* Hf3Pt3Sb4 (space group I-43d): r²SCAN energy of formation -0.79 eV per atom
* CsScTe3 (space group P21/c): r²SCAN energy of formation -1.19 eV per atom
* BaSbI (space group P4/nmm): r²SCAN+rVV10 energy of formation -1.52 eV per atom
* ordered Sr$_{0.5}$Ca$_{0.5}$PdH (space group P4mm): r²SCAN energy of formation -0.59 eV per atom
* beta-strontium cyanamide: GGA-PBEsol energy of formation -0.88 eV per atom [experiment: SrCN2 (phase not stated): formation enthalpy -72.5 kcal/mol (298 K)]
* HgPSe$_{2}$S (space group P-1): rev-vdW-DF2 energy of formation -0.14 eV per atom
* irarsite (IrAsS) (space group P213): r²SCAN energy of formation -0.70 eV per atom
* SrSc2ZrS6 (space group P-31m): r²SCAN energy of formation -2.14 eV per atom
* L21 InHfAu$_{2}$: r²SCAN energy of formation -0.44 eV per atom
* ordered Mg$_{0.5}$Cd$_{0.5}$S (space group P3m1): HSE energy of formation -1.17 eV per atom
* Na-Cd-Pb compound Na$_{2}$CdPb (space group F-43m): GGA-PBE energy of formation -0.16 eV per atom
* Li5NiCuSi2 (space group P3m1): GGA-PBEsol energy of formation -0.29 eV per atom
* MgZrRhTl (space group F-43m): r²SCAN+rVV10 energy of formation -0.34 eV per atom
* Na-Zn-Bi compound NaZnBi (space group P4/nmm): r²SCAN+rVV10 energy of formation -0.26 eV per atom
* potassium gallium hydride (KGaH$_{3}$) (space group P-1): r²SCAN+rVV10 energy of formation -0.25 eV per atom
* rubidium difluoroiodate (space group P2$_{1}$): r²SCAN+rVV10 energy of formation -1.59 eV per atom [experiment: RbIO2F2 (Pca21): formation enthalpy -875.3 kJ/mol (298 K, solution calorimetry)]
* Na$_{2}$PtB$_{2}$O$_{6}$ (space group R-3): r²SCAN energy of formation -1.94 eV per atom
* scandium titanium tantalum oxide (ScTiTaO$_{6}$) (space group Cmmm): r²SCAN energy of formation -3.40 eV per atom
* potassium antimonide (K$_{5}$Sb$_{3}$) (space group Cmcm): r²SCAN+rVV10 energy of formation -0.55 eV per atom
* ordered In$_{0.5}$Al$_{0.5}$F$_{2}$ (space group P4/mmm): r²SCAN+rVV10 energy of formation -3.19 eV per atom
* zirconium tin oxide (Zr$_{2}$SnO$_{5}$) (space group P2$_{1}$/c): r²SCAN energy of formation -3.09 eV per atom
* thallium bismuth telluride (space group I4$_{1}$/amd): r²SCAN+rVV10 energy of formation -0.27 eV per atom
* RhCaGeH (space group P-6m2): r²SCAN energy of formation -0.60 eV per atom
* potassium magnesium iron fluoride (K$_{2}$MgFeF$_{6}$) (space group Immm): r²SCAN+U energy of formation -3.19 eV per atom
* ScGaAl2 (space group P4/mmm): r²SCAN energy of formation -0.49 eV per atom
* potassium gold cadmium arsenide (KAuCd$_{4}$As$_{2}$) (space group R-3m): r²SCAN energy of formation -0.35 eV per atom
* Er$_{3}$LiSiS$_{7}$ (space group P6$_{3}$): r²SCAN+rVV10 energy of formation -1.93 eV per atom
* Sr$_{2}$PH (space group R-3m): r²SCAN+rVV10 energy of formation -0.97 eV per atom
* thallium bismuth antimonide (TlBiSb) (space group P6$_{3}$/mmc): r²SCAN+rVV10 energy of formation 0.04 eV per atom
* Li2Sb (space group Cmcm): r²SCAN+rVV10 energy of formation -0.56 eV per atom
* rubidium scandium indium oxide (Rb$_{2}$ScInO$_{4}$) (space group Pmma): r²SCAN energy of formation -2.32 eV per atom
* Pd$_{2}$TeCl$_{2}$ (space group Ibam): GGA-PBE energy of formation -0.47 eV per atom